When RuAl2 [Fddd] is calculated with sX-LDA, the theoretical smallest direct gap is 1.408 eV.
We ran DFT (PBEsol) on ZnWO4 [P2/c] (with the lattice vectors of MnWO4) and found that its theoretical smallest direct gap is 2.863 eV.
When Ba2ZnF6 [I4/mmm] (-2% biaxial strain in the (110) plane) is calculated with DD-RSH-CAM, the theoretical smallest direct gap is 11.31 eV.
When CaO$_{6}$SeZr [P312] (in the CaZrTeO$_{6}$ lattice) is calculated with DFT (PBEsol), the theoretical smallest direct gap is 1.859 eV.
We ran hybrid DFT (HSE06) on BrPdSe [C2/m] and found that its theoretical smallest direct gap is 2.006 eV.
We ran HSE06+D3 on CaO$_{4}$Sn$_{2}$Zn [Imm2] and found that its theoretical smallest direct gap is 2.544 eV.
When S$_{2}$Se$_{2}$SnZr [Cm] (ε$_{biax}$ = +1.5% in the (010) plane) is calculated with r2SCANh, the theoretical smallest direct gap is 0.621 eV.
We ran GW (G0W0@HSE06) on β-acetonitrile (C$_{2}$H$_{3}$N) (at 2 GPa) and found that its theoretical smallest direct gap is 10.81 eV.
We ran hybrid DFT (HSE06) on Ti2CdI4 [C2/m] (-0.8% biaxial strain in the (001) plane) and found that its theoretical smallest direct gap is 0.376 eV.
We ran hybrid DFT (HSE06) on Hg$_{6}$S$_{5}$Te [R3] and found that its theoretical smallest direct gap is 0.254 eV.
When Cl$_{3}$Ge [R$\bar{3}$] (at 2 GPa) is calculated with DFT-LDA, the theoretical smallest direct gap is 3.460 eV.
We ran DSH on O$_{2}$Si [P6$_{3}$22] (ε_[11$\bar{2}$0] = -2.4%, uniaxial) and found that its theoretical smallest direct gap is 10.65 eV and its median photon energy hν for optical transitions is 19.22 eV. Experiment gives unstrained O2Si (P42/mnm) an optical gap of 8.75 eV (single crystal, 290 K, optical absorption threshold).